dolomite CaMg(CO3)2 (R-3): theory against experiment

Density
- calculated, DFT (PBE): 2.77 g/cm³
- calculated, DFT (PBEsol): 2.882 g/cm³
- calculated, r2SCAN+U: 2.88 g/cm³
- calculated, r2SCAN+rVV10: 2.91 g/cm³
- calculated, PBE0: 2.85 g/cm³
- calculated, hybrid DFT (HSE06): 2.85 g/cm³
- calculated, DFT (r2SCAN): 2.88 g/cm³
- expt.: 2.87 g/cm³ (dolomite, from specific gravity)

Longitudinal speed of sound
- calculated, DFT (r2SCAN): 7.52 km/s
- calculated, PET-OMAD-S (machine-learned potential): 7.271 km/s
- calculated, DFT (PBEsol): 7.398 km/s
- expt.: 7.3465 km/s (dolomite)

Young's modulus
- calculated, DFT (PBEsol): 118.8 GPa
- calculated, B3LYP: 120 GPa
- calculated, rVV10: 120 GPa
- calculated, vdW-DF2: 117 GPa
- calculated, RPBE: 102 GPa
- calculated, BLYP: 110 GPa
- calculated, DFT (LDA): 128 GPa
- calculated, hybrid DFT (HSE06): 121 GPa
- calculated, r2SCAN0: 129 GPa
- calculated, DFT (PBE): 111 GPa
- calculated, PBE0: 121 GPa
- calculated, r2SCAN+rVV10: 127 GPa
- calculated, vdW-DF-cx: 118 GPa
- calculated, DFT (r2SCAN): 123 GPa
- expt.: 116.6 GPa (dolomite)

Volume
- calculated, B3LYP: 10.93 Å³/atom
- calculated, PET-OMat (a learned potential that was trained on PBE), at its own relaxed structure and not DFT's: 11.06 Å³/atom
- calculated, hybrid DFT (HSE06): 10.74 Å³/atom
- calculated, revPBE+D3: 10.85 Å³/atom
- calculated, DFT (LDA): 10.19 Å³/atom
- calculated, optB86b-vdW: 10.7 Å³/atom
- calculated, HSE06+D3: 10.48 Å³/atom
- calculated, PBE+D3: 10.77 Å³/atom
- calculated, DFT (PBEsol): 10.62 Å³/atom
- calculated, PBE0: 10.73 Å³/atom
- calculated, r2SCAN+D4: 10.62 Å³/atom
- calculated, DFT (r2SCAN): 10.64 Å³/atom
- calculated, r2SCANh: 10.58 Å³/atom
- calculated, vdW-DF2: 11.18 Å³/atom
- expt.: 10.67 Å³/atom (297 K, diffraction)
- expt.: 10.72 Å³/atom (diffraction)
- expt.: 10.67 Å³/atom (diffraction)
- expt.: 10.69 Å³/atom (diffraction)

Shear modulus
- calculated, DFT (LDA): 48.9 GPa
- calculated, MS2: 47.3 GPa
- calculated, AM05: 44.3 GPa
- calculated, PBE0: 47.2 GPa
- calculated, r2SCAN0: 50.1 GPa
- calculated, r2SCAN+rVV10: 48.9 GPa
- calculated, HSEsol: 48.8 GPa
- calculated, DFT (PBEsol): 45.88 GPa
- calculated, DFT (r2SCAN): 48 GPa
- calculated, B3LYP: 46.7 GPa
- calculated, hybrid DFT (HSE06): 47.1 GPa
- calculated, vdW-DF-cx: 45.8 GPa
- calculated, revPBE: 40.4 GPa
- calculated, DFT (PBE): 43.1 GPa
- expt.: 45.72 GPa (trigonal, 298 K, Hill average of single-crystal stiffnesses, ultrasonic pulse)
- expt.: 45.7 GPa (295 K, Voigt-Reuss-Hill average of measured elastic constants)
- expt.: 45 GPa (dolomite, isotropic polycrystal average)

C12
- calculated, DFT (LDA): 81.2 GPa
- calculated, DFT (PBE): 63.9 GPa
- calculated, DFT (PBEsol): 71.4 GPa
- calculated, r2SCAN0: 74.2 GPa
- calculated, hybrid DFT (HSE06): 68.4 GPa
- calculated, DFT (r2SCAN): 71.9 GPa
- calculated, r2SCAN+rVV10: 75.1 GPa
- calculated, revTPSS: 66.6 GPa
- calculated, vdW-DF2: 64.4 GPa
- calculated, PBE0: 68.6 GPa
- calculated, optB86b-vdW: 69.3 GPa
- calculated, BLYP: 61.3 GPa
- calculated, BEEF-vdW: 59.2 GPa
- calculated, optB88-vdW: 69.5 GPa
- expt.: 71 GPa (dolomite, 298 K)
- expt.: 68.5 GPa (Brillouin scattering)
- expt.: 69 GPa (Brillouin scattering)

Lattice thermal conductivity at 300 K
- calculated, Boltzmann equation in PET-MAD, on a structure that the potential relaxed and DFT didn't, by the Boltzmann equation in a learned potential: 6.75 W/(m K)
- calculated, PET-OMAD-S (machine-learned potential): 5.894 W/(m K)
- calculated, PET-MAD-S 1.6 (machine-learned potential): 7.016 W/(m K)
- calculated, DFT (PBEsol): 6.839 W/(m K)
- calculated, Boltzmann equation in r2SCAN+rVV10: 7.42 W/(m K)
- calculated, Boltzmann equation in r2SCAN: 7.18 W/(m K)
- calculated, Boltzmann equation in the hybrid HSE06, by the Boltzmann equation in HSE06: 6.96 W/(m K)
- calculated, PET-OMat-S (machine-learned potential): 6.112 W/(m K)
- calculated, DFT (r2SCAN): 7.2 W/(m K)
- expt.: 5.1 W/(m K) (thermal conductivity, polycrystal, 308 K, measured on a machined disk)

Transverse speed of sound
- calculated, DFT (r2SCAN): 4.07 km/s
- calculated, PET-OMAD-S (machine-learned potential): 3.93 km/s
- calculated, DFT (PBEsol): 3.99 km/s
- expt.: 4.293 km/s (dolomite)

Poisson's ratio
- calculated, LAK: 0.296
- calculated, DFT (PBE): 0.288
- calculated, PBE+D3: 0.291
- calculated, rVV10: 0.293
- calculated, revTPSS: 0.289
- calculated, RPBE: 0.28
- calculated, DFT (r2SCAN): 0.292
- calculated, hybrid DFT (HSE06): 0.287
- calculated, DFT (LDA): 0.303
- calculated, PET-OMAD-S (machine-learned potential): 0.293
- calculated, revPBE+D3: 0.285
- calculated, r2SCANh: 0.292
- calculated, DFT (PBEsol): 0.295
- calculated, PBE0: 0.287
- expt.: 0.3 (dolomite, isotropic polycrystal average)
- expt.: 0.295 (dolomite)

C44
- calculated, r2SCAN0: 44.6 GPa
- calculated, DFT (PBEsol): 41.04 GPa
- calculated, MS2: 41.4 GPa
- calculated, DFT (LDA): 45.7 GPa
- calculated, AM05: 38.4 GPa
- calculated, hybrid DFT (HSE06): 40.4 GPa
- calculated, DFT (r2SCAN): 42.3 GPa
- calculated, optB88-vdW: 42.2 GPa
- calculated, rVV10: 42 GPa
- calculated, PBE0: 40.7 GPa
- calculated, DFT (PBE): 36.6 GPa
- calculated, PBE+D3: 40.2 GPa
- calculated, SCAN: 45 GPa
- calculated, r2SCANh: 43.1 GPa
- expt.: 39.8 GPa (dolomite, 298 K)
- expt.: 39.1 GPa (Brillouin scattering)